crystal	symmetry	case	functional	remark	result	experiment
As1 In6 P3 Sb2	P3m1, #156	-1% strain applied along the [0001] axis	r2SCAN	-	strain-induced change in total energy 0.860 meV per atom; uniaxial normal stress (compression negative) -0.939 GPa	-
C2 Mo4 P1 Si1	P6̄m2, #187	-	rVV10	-	electronic density of states near the Fermi level (within about 0.2 eV) 0.669 states/eV per atom	-
CdHfSi2O7	C2	-	PBEsol	-	strong optical absorption onset E_onset at 10 μm⁻¹ 5.071 eV; spectral reflectance at 589 nm 9.603 %; RI at 589 nm 1.898; 589 nm extinction coefficient 0.000; 193 nm extinction coefficient 0.803	-
C₆H₁₄N₄O₆	P2₁/c, #14	-	SG4	doubtful	hole effective mass (harmonic mean over directions) 6.149 mₑ	-
hexagonal diamond Si	P63/mmc	+1.5% shear strain between [0001] and [1-100]	GFN1-xTB (tight binding)	doubtful	m_e* 0.34 mₑ	unstrained Si (phase not stated): electron mass = 0.19 m_e (lowest value of the anisotropic mass)
Sr2PdAg	P21/m	-	MACE-MPA-0 (machine-learned potential)	without LO-TO splitting	highest phonon wavenumber at q = 0 (without LO–TO splitting) 122 cm⁻¹	-
keatite (silicon dioxide)	-	-	DD-r2SCANH	-	calculated minimum vertical band gap 10.26 eV	SiO2 (P42/mnm): optical gap = 8.75 eV (single crystal, 290 K, optical absorption threshold)
Cr1 Ni2 Sn1	Pm3̄m, #221	-	PBEsol	not the ground state	heat of formation 0.04 eV/atom	-
Fe2NiB	I-4	-	PBEsol	-	V/N 9.1 A^3/atom	-
Fe2 Ni3 V1	P4/mmm, #123	under biaxial strain of +2.4% in the (001) plane	PBEsol	-	electronic density of states near the Fermi level (within about 0.2 eV) 0.832 states/eV per atom; spin polarization around the Fermi energy -20.38 %; largest single-site spin moment (m_max) 2.558 Bohr magnetons; average in-plane stress (tensile positive) 6.405 GPa	-
Bi1 Ca2 In1 S5	Cmc2₁, #36	at a pressure of 6 GPa	r2SCAN	-	a-axis length 3.873 angstrom; lattice constant b 16.73 angstrom; c 11.94 angstrom; D_calc 4.848 g/cm^3; mean nearest-neighbour distance 2.606 angstrom	-
Be3Zn3S4Te2	P3m1	-1.5% biaxial strain in the (0001) plane	HSE06	-	V/N 19.3 A^3/atom	-
V6GaIr	Pm-3	-	r2SCAN	-	a-axis length 4.756 angstrom; D_calc 8.758 g/cm^3; mean nearest-neighbour distance 2.428 angstrom	-
Pb2LaBiO6	C2/m	on the lattice of Ba2LaBiO6	SevenNet-0 (machine-learned potential)	-	bulk modulus K 78 GPa	-
Al1 Ga6 Li1	P4/mmm, #123	at a pressure of 10 GPa	PET-OMat-S (machine-learned potential)	-	V/N 15.2 A^3/atom	-
B-tantala	-	under biaxial strain of +0.5% in the (001) plane	GW (G0W0 from r2SCAN)	-	calculated minimum vertical band gap 4.861 eV	unstrained Ta2O5 (Amm2): band gap = 4.0 eV (powder, diffuse reflectance)
Cd1 Se7 Zn6	R3m, #160	-	HSE06	-	calculated E_g 1.91 eV	-
Cu2 In3 Ni1	P3m1, #156	-	v2-sregTM	-	electronic density of states near the Fermi level (within about 0.2 eV) 0.342 states/eV per atom	-
Ge4 H8 N2 S2	C2/c, #15	-	rVV10	-	bulk modulus K 13 GPa	-
InS	Pnnm	+1% uniaxial strain along [001]	PBEsol+D3(BJ)	-	calculated minimum vertical band gap 1.692 eV	unstrained InS (orthorhombic, Pnnm): smallest direct gap = 2.58 eV (single crystal, 10 K, optical absorption)
Zr2ZnO	Cmcm	-	SevenNet-l3i5 (machine-learned potential)	-	Hill shear modulus 37.75 GPa; Young's modulus (Voigt–Reuss–Hill average) 103.5 GPa; Poisson's ratio from the Hill-averaged bulk and shear moduli 0.371; v_L (polycrystal) 5.215 km/s; polycrystalline shear wave velocity 2.361 km/s; Debye characteristic temperature from elastic data 313.4 K	-
I2 Sr2 Te1	R3̄m, #166	-	rVV10	-	elastic stiffness coefficient c33 26.31 GPa; elastic stiffness coefficient c44 9.54 GPa; Poisson's ratio from the Hill-averaged bulk and shear moduli 0.282	-
P1 Se3 Sn2 Te1	C2, #5	-	r2SCAN	-	V/N 28.5 A^3/atom	-
D019 trititanium aluminide	-	under biaxial strain of -1% in the (112̄0) plane	PBEsol	-	calculated E_g 0.00 eV	unstrained Ti3Al (P63/mmc): band gap = 0 eV (metallic, no gap)